Simulation summary

| Formula | Symmetry | System | Theory | Remark | Result | experiment |
|---|---|---|---|---|---|---|
| ZnGa2S2Se2 | Cmm2 | - | DFT (LDA) | - | unit cell dimension a 7.381 angstrom; lattice parameter b 7.519 angstrom; unit cell dimension c 5.342 angstrom | - |
| ZrN | P6₃/mmc | Nb on the Zr site (Nb(Zr)), 1-in-18 replacement | DFT (r2SCAN) | - | unit cell dimension a 3.175 angstrom; unit cell dimension c 5.490 angstrom; mean dopant-site bond length (CN = 6) 2.256 angstrom; volumetric strain based on volume per atom -0.727 % | - |
| Fe₃Co₂Ni | P4/mmm | - | DFT-PBE | - | unit cell dimension a 2.871 angstrom; unit cell dimension c 8.412 angstrom | - |
| ordered Ga₀.₈Al₀.₂Sb | Cm | Sn on the Sb site (Sn(Sb)) (site 1 of 5), 1-in-15 replacement | DFT (LDA) | - | unit cell dimension a 7.418 angstrom; lattice parameter b 4.286 angstrom; unit cell dimension c 17.62 angstrom; mean dopant-site bond length (CN = 4) 2.589 angstrom; volumetric strain based on volume per atom -0.088 % | - |
| Sr₄As₂O | - | (100) slab, film thickness ~7 Å, plane indexed on the ordered lattice | DFT-PBE | - | unit cell dimension a 4.872 angstrom; lattice parameter b 16.44 angstrom; mean nearest-neighbour distance 2.753 angstrom; separation of the outermost nuclei along the surface normal 5.355 angstrom | - |
| Cd2ZnSe3 | P3m1 | - | DFT-PBEsol | - | unit cell dimension a 4.177 angstrom; unit cell dimension c 20.71 angstrom | - |
| Si₉C | R3m | B on the C site (B(C)), 1-in-4 replacement | DFT-PBEsol | - | unit cell dimension a 3.691 angstrom; unit cell dimension c 46.06 angstrom; mean shortest interatomic distance from the doping site 2.000 angstrom; volumetric strain based on volume per atom 0.278 % | - |
| 2H-AlN | - | - | DFT-PBEsol | - | unit cell dimension a 3.121 angstrom; unit cell dimension c 4.996 angstrom | a = 3.112 Å (wurtzite, 300 K) |
| Pd | Fm-3m | - | DFT-PBE | - | unit cell dimension a 3.939 angstrom | a = 3.895 Å (fcc) |
| ordered Sn₀.₅Ge₂.₅N₄ | Pm | - | DFT (r2SCAN) | - | unit cell dimension a 8.122 angstrom; lattice parameter b 3.139 angstrom; unit cell dimension c 8.208 angstrom | - |
| HfWN₂ | P6̄m2 | - | DFT-PBE | - | unit cell dimension a 2.947 angstrom; unit cell dimension c 5.901 angstrom; theoretical density 14.61 g cm⁻³; mean nearest-neighbour distance 2.211 angstrom; shortest interatomic distance 2.167 angstrom | - |
| ordered Ge₁.₅Si₁.₅N₄ | Cc | C on the N site (C(N)) (site 4 of 8), 1-in-16 replacement | DFT-PBE | - | unit cell dimension a 8.155 angstrom; lattice parameter b 14.09 angstrom; unit cell dimension c 5.763 angstrom; mean dopant-site bond length (CN = 3) 1.877 angstrom; volumetric strain based on volume per atom 1.005 % | - |
| ScGe₂NbO₈ | I4̄ | - | DFT-PBEsol | - | unit cell dimension a 4.793 angstrom; unit cell dimension c 10.41 angstrom; theoretical density 5.710 g cm⁻³; mean nearest-neighbour distance 1.830 angstrom; mean nearest-neighbour (NN) distance of niobium for a coordination number of 8 2.111 angstrom | - |
| Bi₂Sb₄Se₂Te₇ | Cm | - | DFT-PBEsol | - | unit cell dimension a 22.10 angstrom; lattice parameter b 4.249 angstrom; unit cell dimension c 10.22 angstrom; β angle of the conventional unit cell 103.8 ° | - |
| ordered Ba₀.₅Ca₀.₅F₂ | R3̄m | - | DFT-PBE | - | unit cell dimension a 4.208 angstrom; unit cell dimension c 20.29 angstrom | - |
| rock-salt KBr | Fm-3m | - | DFT-PBEsol | - | unit cell dimension a 6.550 angstrom; theoretical density 2.812 g cm⁻³; mean nearest-neighbour distance 3.275 angstrom; mean nearest-neighbour (NN) distance of bromine for a coordination number of 6 3.275 angstrom | a = 6.59 Å (rock salt, single crystal, X-ray diffraction), density 2.75 g/cm³ (rocksalt) |
| ordered Hf₀.₅Ti₀.₅N | P4/mmm | Zr on the Hf site (Zr(Hf)), with 12.5% zirconium | DFT-PBEsol | - | unit cell dimension a 3.097 angstrom; unit cell dimension c 4.371 angstrom; mean dopant-site bond length (CN = 6) 2.211 angstrom; volumetric strain based on volume per atom 0.317 % | - |
| NbSnTe₄ | P2/m | - | PBE+D3(BJ) | - | unit cell dimension a 6.235 angstrom; lattice parameter b 3.756 angstrom; unit cell dimension c 7.417 angstrom | - |
| ordered W₀.₇₅Mo₀.₂₅S₂ | P6̄m2 | - | r²SCAN+D3(BJ) | - | unit cell dimension a 3.169 angstrom; unit cell dimension c 24.75 angstrom | - |
| BiInSe₃ | R3m | - | PBE+D3(BJ) | - | unit cell dimension a 4.053 angstrom; unit cell dimension c 27.93 angstrom; theoretical density 7.028 g cm⁻³; mean nearest-neighbour distance 2.794 angstrom; mean layer spacing 9.311 angstrom | - |
| TlGaPAs | Pmm2 | Si substituting for Ga, 12.5% Si | DFT-PBEsol | - | unit cell dimension a 4.064 angstrom; lattice parameter b 4.117 angstrom; unit cell dimension c 5.932 angstrom; mean dopant-site bond length (CN = 4) 2.351 angstrom; volumetric strain based on volume per atom 0.276 % | - |
| α-GeTe | R3m | Sb on the Te site (Sb(Te)), 1-in-16 replacement | DFT-PBEsol | - | unit cell dimension a 4.142 angstrom; unit cell dimension c 10.45 angstrom; mean dopant-site bond length (CN = 6) 2.898 angstrom; volumetric strain based on volume per atom -1.312 % | - |
| MoTaS₂Se₂ | P6̄m2 | - | PBE+D3(BJ) | - | unit cell dimension a 3.289 angstrom; unit cell dimension c 12.31 angstrom | - |
| L21 VMn₂Al | - | Ga on the Al site (Ga(Al)), with 25% gallium | DFT-PBEsol | doubtful | unit cell dimension a 5.738 angstrom; mean dopant-site bond length (CN = 8) 2.490 angstrom; volumetric strain based on volume per atom -0.090 % | - |
| fergusonite YNbO₄ | - | - | DFT (r2SCAN) | - | unit cell dimension a 7.074 angstrom; lattice parameter b 10.98 angstrom; unit cell dimension c 5.090 angstrom | a = 7.645, b = 10.999, c = 5.317 Å (structure refinement by Weitzel & Schröcke, on the paper's own axes) |
| CaF₂ | - | (111) slab, with a thickness of about 13 Å | DFT-PBE | - | unit cell dimension a 3.900 angstrom; mean nearest-neighbour distance 2.381 angstrom; separation of the outermost nuclei along the surface normal 11.19 angstrom | - |
| Na₆S₂O₈FCl | Fm3̄m | - | DFT-PBEsol | - | unit cell dimension a 10.10 angstrom | a = 10.1 Å (sulfohalite, powder X-ray diffraction) |
| ordered PtS₀.₅Se₁.₅ | P3m1 | Sb on the Se site (Sb(Se)) (site 3 of 3), with 8.33% antimony | PBE+D3(BJ) | - | unit cell dimension a 3.741 angstrom; unit cell dimension c 9.560 angstrom; mean dopant-site bond length (CN = 3) 2.638 angstrom; volumetric strain based on volume per atom 1.072 % | - |
| Mg₂GeSiN₄ | P2₁ | Ga on the Si site (Ga(Si)), 1-in-4 replacement | DFT-PBEsol | - | unit cell dimension a 5.439 angstrom; lattice parameter b 5.108 angstrom; unit cell dimension c 6.571 angstrom; mean dopant-site bond length (CN = 4) 1.922 angstrom; volumetric strain based on volume per atom 1.948 % | - |
| ordered In₀.₇₅Ga₀.₂₅P | R3m | - | DFT-PBEsol | - | unit cell dimension a 4.079 angstrom; unit cell dimension c 40.06 angstrom | - |
| Pt₃S₂Se₄ | C2/m | Bi on the Se site (Bi(Se)), 1-in-12 replacement | PBE+D3(BJ) | - | unit cell dimension a 6.443 angstrom; lattice parameter b 11.17 angstrom; unit cell dimension c 4.947 angstrom; mean dopant-site bond length (CN = 3) 2.714 angstrom; volumetric strain based on volume per atom 2.781 % | - |
| WMo3S4Te4 | Pm | P substituting for S (site 3 of 4), 12.5% P | PBE+D3(BJ) | - | unit cell dimension a 6.041 angstrom; lattice parameter b 3.315 angstrom; unit cell dimension c 12.28 angstrom; mean dopant-site bond length (CN = 3) 2.414 angstrom; volumetric strain based on volume per atom -1.149 % | - |